Calculated properties

Experiment gives KCuTe (P63/mmc) a volume of 28.57 Å³/atom (diffraction). According to DFT-r2SCAN, KCuTe (#194) has a cell volume per atom of 28.6 A^3/atom.